Simulation summary

compound	space group	theory	energy of formation [eV per atom]	experiment
ScAlN2	R-3m	HSE06	-1.6	-
monoclinic Li2MgSnS4	Pc	r²SCAN+rVV10	-1.2	-
cinnabar HgTe	P3121	r²SCAN+rVV10	-0.2	HgTe (F-43m): formation enthalpy = -7.6 kcal/mol (298 K)
hexagonal YCl3	P63/mmc	r²SCAN+D4	-2.6	YCl3 (C2/m): formation enthalpy = -1000 kJ/mol (298 K, evaluated from experimental literature data)
orthorhombic Ca3HfSnO7	Pmc21	r²SCAN	-3.1	-
Cu7Ge	Fm-3m	r²SCAN	0.0	-
tetragonal HfTaC2	P4/nmm	r²SCAN	-0.9	-
trigonal Ba6AgS5	P-3m1	r²SCAN+rVV10	-2.0	-